Simulation summary

Q: What does r2SCAN give for Tl2SrP2 (R-3m, no. 166)?
A: The atomic volume is 27.9 A^3/atom.

Task: estimate the r²SCAN+rVV10 result for Pt2NiK2Te4 (Fmmm, no. 69).
Answer: atomic volume 29.2 A^3/atom

Task: estimate the r²SCAN+rVV10 result for BiPdK2 (Cmcm, no. 63).
Answer: atomic volume 32.4 A^3/atom

Task: estimate the r²SCAN+U result for Sm2CoAlO6 (R-3).
Answer: atomic volume 10.4 A^3/atom

Q: What does r²SCAN+rVV10 give for TlCsSb2O4 (C2, no. 5)?
A: The atomic volume is 22.3 A^3/atom.

Task: estimate the optB86b-vdW result for NbTaSe2Cl2 (Pmn2_1, no. 31).
Answer: atomic volume 20.8 A^3/atom

Q: What does r²SCAN+rVV10 give for Cd2SI2 (R-3m, no. 166)?
A: The atomic volume is 28.8 A^3/atom.

Task: estimate the r2SCAN result for LiGe2As3 (Imm2, no. 44).
Answer: atomic volume 23.0 A^3/atom

Task: estimate the r²SCAN+rVV10 result for orthorhombic HCl.
Answer: atomic volume 18.0 A^3/atom
Experiment gives it a volume of 19.77 Å³/atom (diffraction).

Q: What does r²SCAN+rVV10 give for Cd2BaLi3P3 (R3m, no. 160)?
A: The atomic volume is 20.1 A^3/atom.

Q: What does r²SCAN+rVV10 give for LiTe2 (I4/mmm, no. 139)?
A: The atomic volume is 28.2 A^3/atom.

Task: estimate the r2SCAN result for NbScP2 (P6_3/mmc, no. 194).
Answer: atomic volume 17.2 A^3/atom

Task: estimate the r²SCAN+D4 result for ZnAs2O3Cl2 (P2_12_12_1, no. 19).
Answer: atomic volume 17.7 A^3/atom

Q: What does r²SCAN+rVV10 give for CaTl2S2 (R-3m, no. 166)?
A: The atomic volume is 27.4 A^3/atom.

Task: estimate the r²SCAN+rVV10 result for CuNaSb2S4 (Pmn2_1, no. 31).
Answer: atomic volume 23.2 A^3/atom

Q: What does r²SCAN+rVV10 give for CrK2As (Cmcm, no. 63)?
A: The atomic volume is 29.6 A^3/atom.

Q: What does r²SCAN+rVV10 give for Na6O4 (C2/m, no. 12)?
A: The atomic volume is 14.0 A^3/atom.

Task: estimate the PBEsol result for PtLi2P (F-43m, no. 216).
Answer: atomic volume 12.2 A^3/atom

Q: What does r²SCAN+rVV10 give for valentinite (Sb2O3)?
A: The atomic volume is 16.3 A^3/atom.
As measured, it has a volume of 16.50 Å³/atom (diffraction).

Q: What does r2SCAN give for PbIn2CdBa (I4mm, no. 107)?
A: The atomic volume is 31.1 A^3/atom.

Q: What does r2SCAN give for CsCl-type AlPd?
A: The atomic volume is 14.2 A^3/atom.

Task: estimate the r2SCAN result for Ta2ScC3 (P-3m1, no. 164).
Answer: atomic volume 11.5 A^3/atom

Q: What does r²SCAN+rVV10 give for KWOF5 (Cm)?
A: The atomic volume is 14.7 A^3/atom.

Q: What does PBEsol give for Zn2Mg3La (P6/mmm, no. 191)?
A: The atomic volume is 21.9 A^3/atom.